First-principles data

Task: estimate the B3LYP result for a neutral Mo-on-S antisite (next to 3 Mo) in WMoS4 (P-6m2) (24-atom cell).
Answer: calculated maximum bandgap in the neighbourhood of the Fermi energy 1.472 eV, calculated occupied-unoccupied gap 1.472 eV, M$_{tot}$ per cell 2 Bohr magnetons and largest atomic spin magnetic moment 2.025 Bohr magnetons
Experiment gives undoped WMoS4 (alloy, P63/mmc) a band gap of 1.4 eV (photoluminescence at ambient conditions).

Q: What does HSE03 give for K3TaO8 (I-42m)?
A: The calculated maximum bandgap in the neighbourhood of the Fermi energy is 5.100 eV and the calculated occupied-unoccupied gap is 5.100 eV.

Task: estimate the LAK result for a neutral H interstitial in CdZnW2O8 (P2) (24-atom cell).
Answer: calculated maximum bandgap in the neighbourhood of the Fermi energy 2.636 eV and calculated occupied-unoccupied gap 0.947 eV

Task: estimate the HSEsol result for TlVO3 (Pbcm).
Answer: calculated maximum bandgap in the neighbourhood of the Fermi energy 3.926 eV and calculated occupied-unoccupied gap 3.926 eV

Q: What does PBE+D3(BJ) give for Al2InGa9N12 (Cm)?
A: The calculated maximum bandgap in the neighbourhood of the Fermi energy is 2.030 eV and the calculated occupied-unoccupied gap is 2.030 eV.

Q: What does hybrid DFT (HSE06) give for a sheet of SnSSe?
A: The calculated maximum bandgap in the neighbourhood of the Fermi energy is 1.665 eV and the calculated occupied-unoccupied gap is 1.665 eV.

Q: What does hybrid DFT (HSE06) give for wurtzite magnesium telluride?
A: The calculated maximum bandgap in the neighbourhood of the Fermi energy is 3.181 eV and the calculated occupied-unoccupied gap is 3.181 eV.
When it is measured, the band gap is 3.49 eV (β, wurtzite, direct).

Q: What does DFT (r2SCAN) give for ScIn2AlN4 (C2/m)?
A: The calculated maximum bandgap in the neighbourhood of the Fermi energy is 2.081 eV and the calculated occupied-unoccupied gap is 2.081 eV.

Q: What does DFT (r2SCAN) give for In2GaAl2P5 (Cm)?
A: The calculated maximum bandgap in the neighbourhood of the Fermi energy is 1.554 eV and the calculated occupied-unoccupied gap is 1.554 eV.

Task: estimate the DFT (LDA) result for bismuth-site hafnium (3-fold site) in α-Bi$_{2}$SeO$_{5}$ (Aem2) (1 in 8).
Answer: calculated maximum bandgap in the neighbourhood of the Fermi energy 2.347 eV and calculated occupied-unoccupied gap 0.000 eV

Q: What does DFT (PBE) give for neutral magnesium on the zinc site (site 1 of 4) in ordered Mg$_{0.2}$Zn$_{0.8}$O (Cm) (30-atom cell)?
A: The calculated maximum bandgap in the neighbourhood of the Fermi energy is 1.223 eV and the calculated occupied-unoccupied gap is 1.223 eV.
Measurements on Mg0.2Zn0.8O (alloy, wurtzite, P63mc) find an optical gap of 3.75 eV (film, 300 K, nominal composition, Mg fraction 0.1725 by EDX, Tauc plot of absorption).

Q: What does DFT (LDA) give for AlGa$_{2}$PAs$_{2}$ (Pm)?
A: The calculated maximum bandgap in the neighbourhood of the Fermi energy is 0.875 eV and the calculated occupied-unoccupied gap is 0.875 eV.